CaHgBr2 (R-3m); r2SCAN; volume 36.7 A^3/atom
CoPdNi (C2/m, no. 12); PBEsol; volume 12.0 A^3/atom
AlGa3Se2S2Te2 (P1); PBEsol; volume 26.5 A^3/atom
Ga2Al3AsSb4 (Cm, no. 8); HSE06; volume 27.9 A^3/atom
NbSn2 (I4/mmm); PBEsol; volume 20.3 A^3/atom [measured: NbSn2 (Fddd): volume 22.12 Å³/atom (diffraction)]
Zn2Cd4S5Se (P1, no. 1); AM05; volume 23.7 A^3/atom
WMo2Co2 (I4mm, no. 107); EAM (force field); volume 14.2 A^3/atom
Sc6As4TeS (C2/m); MS1; volume 21.0 A^3/atom
Sr2NiPt3Si4 (P-4m2); r2SCAN; volume 17.9 A^3/atom
Ag2SnSeTe2 (Cmc21); PET-MAD-S 1.6 (machine-learned potential); volume 31.7 A^3/atom
MgHgTeSe (Pm, no. 6); WC; volume 30.0 A^3/atom
Ag2CdSiS4 (I-42m, no. 121); PBEsol; volume 21.5 A^3/atom
Na2Pb2S3 (C2/m, no. 12); MACE-MPA-0 (machine-learned potential); volume 29.3 A^3/atom
Ag2SiSeTe2 (Cmc21, no. 36); PBEsol; volume 27.3 A^3/atom
Hf2RuSi2 (C2/m, no. 12); PET-OMAD-S (machine-learned potential); volume 16.2 A^3/atom
MoBr2Cl2 (C2/m, no. 12); rVV10; volume 25.4 A^3/atom
LaPt4Ga6 (P-6m2, no. 187); OFR2; volume 17.0 A^3/atom
MoSTe (Pmmn, no. 59); HSE06+D3; volume 21.5 A^3/atom
SrRu2Ge2 (I4/mmm, no. 139); MACE-MPA-0 (machine-learned potential); volume 20.1 A^3/atom
HfSnO4 (P2/c); HSE06; volume 12.1 A^3/atom
K4ZnSb2 (R-3m); PBEsol; volume 41.6 A^3/atom
Li8TeSe3O16 (P2, no. 3); SCAN; volume 9.9 A^3/atom
Ba4Ti3SnS12 (I4mm, no. 107); r2SCAN; volume 23.5 A^3/atom
K4InBr5 (I4/m, no. 87); HSE06; volume 37.2 A^3/atom
YZr2Zn9 (R-3m, no. 166); MACE-MPA-0 (machine-learned potential); volume 16.9 A^3/atom
Ti3Nb2Al2 (R-3m, no. 166); r2SCAN; volume 17.0 A^3/atom
BaSrPbS4 (P21/m); PBEsol; volume 28.1 A^3/atom
HfTi2Se (Cmcm, no. 63); PBEsol; volume 16.9 A^3/atom
Ga2SiSe (I-42d, no. 122); HSE06; volume 23.1 A^3/atom
P2-sodium cobalt oxide (P63/mmc, no. 194); PBEsol; volume 9.3 A^3/atom
WCo2Ni (I4/mmm, no. 139); HSE06; volume 11.3 A^3/atom
Sc2In2GaN5 (Immm); PBEsol; volume 11.4 A^3/atom